MACE-MPA-0 (machine-learned potential) predicts that FeNb8 [No. 69] has a B_0 of 181 GPa. optB88-vdW predicts that Au2CuIn [No. 225] (remark: doubtful: it includes the strain energy of another functional's geometry) has an energy per atom referenced to the Pmmn structure of 22.63 meV atom⁻¹. LDA gives AuPd2Pt [No. 123] a lowest optical-branch frequency at the BZ center (negative for an imaginary mode) of 79.00 cm-1. r2SCAN predicts that AgGaO8SSe [No. 12] (C2/m order with 100% unlike pairs) has a strong-absorption onset (α = 10 μm⁻¹) of 5.256 eV, a power reflection coefficient at 589 nm of 8.700 %, a RI at 589 nm of 1.837, an optical extinction coefficient at a wavelength of 589 nm of 0.000, a RI at 193 nm of 2.021 and an optical extinction coefficient at a wavelength of 193 nm of 0.365. HSE06 predicts that BiCa2KO5 [No. 71] has an E_f of -1.93 eV/atom. LDA predicts that Ba2AuS2Br [R-3m] has a hole effective mass m_h* harmonically averaged over directions of 2.773 m0. PBEsol gives NbO6Rb2Ta [No. 44] (+2.25% shear strain between [010] and [100]) a strain energy of 2.156 meV atom⁻¹ and a shear stress τ of 2.313 GPa. r2SCAN predicts that Co2Pt5Sn [No. 139] has a C13 of 168.3 GPa, a C33 of 266.6 GPa, a C44 of 55.23 GPa, a largest atomic spin magnetic moment of 2.194 μ_B, a Poisson's ratio (Voigt–Reuss–Hill average) of 0.367 and a polycrystalline longitudinal sound velocity of 4.162 km s⁻¹. r2SCAN predicts that Ag2Au2Ti7Zr [No. 107] (+1.5% biaxial strain in the (001) plane) has an a-axis length of 4.336 angstrom, a lattice parameter c of 22.63 angstrom, a density of 8.086 g/cm^3, a nearest-neighbor distance averaged over all atoms of 2.837 angstrom, a shortest bond length from Zr to its first coordination sphere of 2.934 angstrom and a maximum first-shell Zr–neighbour separation r_max of 3.068 angstrom. optB88-vdW predicts that Br4CN2S3 [No. 33] has a cell volume per atom of 23.8 Å^3/atom. GW (G0W0 from r²SCAN) gives C22H10Cl4N2 [No. 2] a calculated lowest direct band-gap energy E_dir of 3.385 eV. LDA predicts that C4S6 [P21/c] has a m_e* of 1.22 m0. PBEsol gives Ce2AgAuSi2 [P3m1] (-4.5% uniaxial strain along [1-100]) a mean lateral strain ε_lat of 1.963 %. MACE-MPA-0 (machine-learned potential) predicts that Ca2GeMg2Si [No. 8] has a transverse elastic wave velocity in the polycrystal of 3.627 km s⁻¹ and a Debye temperature derived from elastic moduli of 419.1 K. HISS gives AsClSr2 [No. 166] a B_0 of 30 GPa. r²SCAN-L gives Mg2Hg4SSe5 [P3m1] (-3% biaxial strain in the (0001) plane) a cell volume per atom of 27.4 Å^3/atom. PET-OMAD-S (machine-learned potential) predicts that AgCd2Cu3S8Si2 [No. 5] has a cell volume per atom of 19.3 Å^3/atom. HSE06 gives AlMg2N4Sb [No. 31] a calculated bandgap of 3.14 eV. LDA predicts that Cd4PbS3Te2 [No. 8] (on the lattice of Cd4HgS3Te2) has a calculated lowest direct band-gap energy E_dir of 1.392 eV. r²SCAN+rVV10 gives Co3GeO4 [No. 121] a magnetic moment of 0.91 μ_B/atom. PBEsol predicts that GeIr [No. 14] has a lowest optical-branch frequency at the BZ center (negative for an imaginary mode) of 82.22 cm-1. PBEsol predicts that BaO8Sc4Sr [No. 162] has a C33 of 113.8 GPa, a C44 of 34.45 GPa and a Poisson's ratio (Voigt–Reuss–Hill average) of 0.435. PET-OMat-S (machine-learned potential) predicts that ZrRuMnAl [F-43m] (+0.8% uniaxial strain along [001]) has a strain energy of 0.345 meV atom⁻¹ and a longitudinal stress in uniaxial tension (+) or compression (−) of 0.966 GPa. r2SCAN gives I4Li2Mg [No. 2] (remark: doubtful) a hole effective mass m_h* harmonically averaged over directions of 1.155 m0. GFN1-xTB (tight binding) predicts that Mo3S6Se2W [No. 44] (+5.4% shear strain between [001] and [100]) (remark: doubtful: it relaxed to a cell whose proportions differ from the given one's by over 8%) has a m_e* of 0.85 m0. MACE-MPA-0 (machine-learned potential) predicts that Au2CdGeS4 [Amm2] (remark: doubtful: it relaxed to a cell whose proportions differ from the given one's by over 8%) has a cell volume per atom of 23.5 Å^3/atom. MVS predicts that alpha-AgGaO2 [R-3m] (+0.75% biaxial strain in the (0001) plane) has a calculated bandgap of 1.33 eV. Experiment gives unstrained AgGaO2 (α, R-3m) a band gap of 2.4 eV. EAM (force field) predicts that FeNiPt2 [No. 2] (remark: without LO-TO splitting) has a top zone-centre optical mode of 261 cm-1. r2SCAN gives Ag2AuSn4 [No. 12] a shortest bond length from Au to its first coordination sphere of 2.800 angstrom and a maximum first-shell Au–neighbour separation r_max of 2.995 angstrom. HSE06 predicts that BeO (beryllia) [No. 136] (-2% uniaxial strain along [100]) has a cell volume per atom of 7.0 Å^3/atom. Experiment gives unstrained BeO (P42/mnm) a volume of 6.97 Å³/atom (diffraction). PBEsol predicts that BaCuPSe4 [No. 82] has a Debye temperature derived from elastic moduli of 166.5 K. r2SCAN predicts that NiOZr3 [No. 63] (-0.5% uniaxial strain along [100]) has a cell volume per atom of 16.0 Å^3/atom.